compound  symmetry  case  method  V/N [Å³ per atom]  measured
barium gold phosphide (Ba<sub>2</sub>AuP)  No. 166  -  PET-MAD-S 1.6+D3(BJ) (machine-learned potential)  36  -
cadmium zinc telluride (CdZn<sub>2</sub>Te<sub>3</sub>)  No. 9  ε<sub>biax</sub> = +0.75% in the (001) plane  bond-order (force field)  30  -
lanthanum yttrium oxide (La<sub>3</sub>YO<sub>6</sub>)  No. 156  -  PBEsol  15  -
ordered In<sub>0.4</sub>Al<sub>0.6</sub>As  No. 119  under 1 GPa  CAM-B3LYP  25  -
cesium lithium bismuth bromide (CsLi<sub>2</sub>BiBr<sub>6</sub>)  No. 148  -  r2SCAN+D4  37  -
scandium indium sulfide (Sc<sub>3</sub>InS<sub>6</sub>)  No. 146  -  r2SCAN+rVV10+SOC  21  -
silver aluminum selenide (AgAlSe<sub>2</sub>)  No. 166  -  MACE-MPA-0 (machine-learned potential)  20  AgAlSe2 (I-42d): volume = 23.83 Å³/atom (diffraction)
CuSn4  Ccce  -1% uniaxial strain along [010]  r2SCAN  24  -
KAlMo2O8  P-3m1  -  PET-MAD-S 1.6 (machine-learned potential)  16  -
TaRuCu<sub>4</sub> intermetallic  No. 216  -  r2SCAN  13  -
ordered YPdCd<sub>0.5</sub>Hg<sub>0.5</sub>Ge<sub>2</sub>  No. 21  -  PET-OMat-S (machine-learned potential)  20  -
D022 VNi3  I4/mmm  +1.5% biaxial strain in the (001) plane  HSE06  11  unstrained VNi3 (I4/mmm): volume = 11.31 Å³/atom (diffraction)
magnesium yttrium sulfide (MgY<sub>3</sub>S)  No. 221  -  PBEsol  28  -
MgZnP  C2/m  -  PET-OMat-S (machine-learned potential)  19  -
YAsTe  No. 129  -  PBEsol  24  -
B<sub>2</sub>NP  No. 156  ε<sub>biax</sub> = +3% in the (11-20) plane  MACE-MPA-0 (machine-learned potential)  9  -
ordered Sn<sub>0.2</sub>Si<sub>0.4</sub>Ge<sub>0.4</sub>  No. 8  under 1 GPa  PET-OMAD-S (machine-learned potential)  23  -
Zn2SnSiAs4  I-4  -  r2SCAN  23  -
Ta3Cu2  I4/mmm  -  r2SCAN  16  -
Rb2ZrCl6  R-3  -  HSE06  31  Rb2ZrCl6 (Fm-3m): volume = 29.29 Å³/atom (diffraction)
scandium bismuth telluride (Sc<sub>4</sub>Bi<sub>3</sub>Te)  No. 65  -  HSE06  26  -
Y<sub>2</sub>IrNi<sub>3</sub> intermetallic  No. 166  -  r2SCAN  16  -
CaScCu2Ge2  P-3m1  -  r2SCAN+SOC  18  -
GeBi<sub>2</sub>Te<sub>4</sub>  No. 160  -  r2SCAN+rVV10  33  GeBi2Te4 (R-3m): volume = 29.61 Å³/atom (diffraction)
La2TeS  R-3m  -  r2SCAN+rVV10+SOC  29  -
MnNa3H6  R-3, rhombohedral  biaxially strained by -2.4% in the (11-20) plane  CHGNet 0.3.0 (machine-learned potential)  10  -
CsCaBN2  I-4m2  -  r2SCAN  25  -
NiAs-type MgTe  P63/mmc  -  PBEsol  26  MgTe (P63mc): volume = 32.42 Å³/atom (diffraction)
Ti<sub>4</sub>NiAg intermetallic  No. 65  -  HSE06  16  -
La<sub>2</sub>NiZn intermetallic  No. 225  -  PBEsol  23  -
nickel boride (NiB<sub>2</sub>)  No. 194  -  OFR2  8  -
PdNiGa intermetallic  No. 129  -  HSE06  13  -